DFT results

With DFT-PBE, we obtain for ordered AlSb₀.₅As₀.₅ (P4̄m2, No. 115) a harmonic mean of the directional hole effective masses of 0.175 m_e, a Voigt–Reuss–Hill shear modulus of 33.39 GPa, a modulus of elasticity (Hill average) of 83.79 GPa, a stiffness matrix element C11 of 107.5 GPa and a stiffness matrix element C12 of 21.98 GPa.
Calculations on Ga₂AlN₃ (P3m1, No. 156) with DFT-PBEsol yield a harmonic mean of the directional hole effective masses of 0.600 m_e.
With SCAN, we obtain for MgTiO₃ (P4mm, No. 99) (remark: doubtful) a harmonic mean of the directional hole effective masses of 1.423 m_e.
Calculations on ordered W₀.₂₅Mo₀.₇₅Te₂ (Imm2, No. 44) with rev-vdW-DF2 (remark: doubtful) yield a harmonic mean of the directional hole effective masses of 1.505 m_e.
Calculations on ordered GeS₀.₂₅Se₀.₇₅ (Cm, No. 8) with r2SCAN+rVV10 yield a harmonic mean of the directional hole effective masses of 1.181 m_e and a configurational energy (Pm ordering taken as zero) of -0.527 meV atom⁻¹.
With DFT-PBEsol, we obtain for ordered AlP₀.₃₇₅As₀.₆₂₅ (P2, No. 3) a harmonic mean of the directional hole effective masses of 0.276 m_e.
Calculations on BaPbO₃ (Imma, No. 74) (-1.5% [100] uniaxial strain) with GLLB-SC (remark: doubtful: the differences between the cells may be largely numerical noise or rounding) yield a harmonic mean of the directional hole effective masses of 0.745 m_e.
With DFT (LDA), we obtain for CuInBr4 (C2/m) (remark: doubtful) a harmonic mean of the directional hole effective masses of 1.504 m_e.
Calculations on LiNbS₃ (R3c, No. 161) (biaxial ε∥ = +0.5%, (0001) plane) with DFT-PBE yield a harmonic mean of the directional hole effective masses of 0.800 m_e, an E_strain of 0.160 meV atom⁻¹ and a half-trace of the in-plane stress tensor (compression negative) of 0.441 GPa.
Calculations on kyawthuite (BiSbO4) (C2/c) (+1.2% shear strain between [010] and [001]) with PBEsol+D3(BJ) (remark: doubtful) yield a harmonic mean of the directional hole effective masses of 2.086 m_e.
With BLYP, we obtain for SiO₂ (Fddd, No. 70) (biaxial ε∥ = -0.5%, (001) plane) a harmonic mean of the directional hole effective masses of 2.442 m_e, an E_strain of 0.271 meV atom⁻¹ and a half-trace of the in-plane stress tensor (compression negative) of -0.611 GPa.
Calculations on ilmenite CdSnO3 (R-3) (+1.5% biaxial strain in the (11-20) plane) with DFT-PBEsol (remark: doubtful) yield a harmonic mean of the directional hole effective masses of 2.713 m_e.
Calculations on InP with DFT-r2SCAN yield a harmonic mean of the directional hole effective masses of 0.166 m_e. As measured, it has a hole mass of 0.64 m_e (density-of-states).
Calculations on zircon-type LuPO4 (I41/amd) with DFT-PBEsol (remark: doubtful) yield a harmonic mean of the directional hole effective masses of 2.598 m_e.
Calculations on orthorhombic GeS (Pnma) with rSCAN yield a harmonic mean of the directional hole effective masses of 0.542 m_e. Experimentally, GeS (Pnma) has a hole mass of 2.44 m_e (orthorhombic layered, along c, 77 K, ARPES).
With DFT-r2SCAN, we obtain for CuPt-ordered Ga₀.₅Al₀.₅As (-1.5% [0001] uniaxial strain) a harmonic mean of the directional hole effective masses of 0.208 m_e, an E_strain of 2.271 meV atom⁻¹ and a uniaxial stress (tension positive) of -2.092 GPa.
With DFT-r2SCAN, we obtain for ordered AlAs₀.₇₅P₀.₂₅ (P4̄3m, No. 215) a harmonic mean of the directional hole effective masses of 0.288 m_e.
With DFT-PBE, we obtain for ordered NaCl₀.₆I₀.₄ (C2/m, No. 12) (+1% biaxial (001) strain at constant perpendicular cell length) (remark: doubtful) a harmonic mean of the directional hole effective masses of 1.170 m_e.
Calculations on ordered In₀.₃₇₅Ga₀.₂₅Al₀.₃₇₅N (Pm, No. 6) with DFT (LDA) yield a harmonic mean of the directional hole effective masses of 0.456 m_e.
With DFT-PBE, we obtain for Sc₂YAl₂N₅ (C2/m, No. 12) a harmonic mean of the directional hole effective masses of 0.423 m_e.
Calculations on Cd₄PTe₂Br (Pmm2, No. 25) (+2.4% [100] uniaxial strain) with GLLB-SC yield a harmonic mean of the directional hole effective masses of 0.385 m_e.
Calculations on ZnCdCu2F8 (Cccm) with PBE+U (remark: doubtful) yield a harmonic mean of the directional hole effective masses of 1.687 m_e.
With LDA (VWN), we obtain for BP (P6̄m2, No. 187) (biaxial ε∥ = -1%, (0001) plane) (remark: doubtful: the k-points may have missed a band edge, or a crossing of bands) a harmonic mean of the directional hole effective masses of 0.194 m_e.
With DFT-PBEsol, we obtain for SrYGaO₄ (I4mm, No. 107) a harmonic mean of the directional hole effective masses of 1.661 m_e.
Calculations on Ga6AlSb7 (Imm2) (at 3 GPa) with DFT (LDA) yield a harmonic mean of the directional hole effective masses of 0.087 m_e.
With vdW-DF, we obtain for Sr2LaRuO6 (R-3) (+1.5% biaxial strain in the (11-20) plane) (remark: doubtful) a harmonic mean of the directional hole effective masses of 3.363 m_e.
Calculations on monoclinic InSe with vdW-DF-cx yield a harmonic mean of the directional hole effective masses of 0.234 m_e. In experiments on InSe (γ, R3m), the hole mass is 0.17 m_e (along c, photoluminescence).
With DFT-PBE, we obtain for ordered In₀.₂₅Ga₀.₇₅N (Amm2, No. 38) (biaxial ε∥ = -1%, (010) plane) a harmonic mean of the directional hole effective masses of 0.249 m_e, an E_strain of 2.678 meV atom⁻¹ and a half-trace of the in-plane stress tensor (compression negative) of -3.247 GPa.
Calculations on Hf₂IrAgSn₂ (R3m, No. 160) (+0.8% [11̄00] uniaxial strain) with SCAN yield a harmonic mean of the directional hole effective masses of 0.381 m_e.
With r2SCAN+D3(BJ), we obtain for a two-dimensional crystal of WSeTe (biaxially strained in plane by -1%) a harmonic mean of the directional hole effective masses of 0.530 m_e, an E_strain of 2.838 meV atom⁻¹ and an avg. in-plane σ2D (tension > 0) of -1.380 N/m.
With DFT-PBE, we obtain for Na₃ZnYSe₄ (P4̄3m, No. 215) (remark: doubtful) a harmonic mean of the directional hole effective masses of 1.420 m_e.
Calculations on HgCdSnSe₂S₂ (C2, No. 5) with DFT-PBEsol yield a harmonic mean of the directional hole effective masses of 0.261 m_e.